DFT results

Formula & Space group & Case & Method & Remark & V/N [Å3/atom] & measured \\
\hline
rhodochrosite (manganese carbonate) & - & under uniaxial strain of -1% in the [11-20] direction & PET-OMat-S (machine-learned potential) & - & 10.7 & unstrained MnCO3 (R-3c): volume = 10.32 Å³/atom (diffraction) \\
Pd2KAs2 & P4/mmm & - & GGA-PBE & - & 21.0 & - \\
PtSiCSn & P3m1 & +0.75% equibiaxial strain in (0001) & optB88-vdW & - & 17.1 & - \\
hcp Pt & P63/mmc & - & GFN1-xTB (tight binding) & doubtful: it relaxed to a cell whose proportions differ from the given one's by over 8% & 17.6 & Pt (Fm-3m): volume = 15.09 Å³/atom (diffraction) \\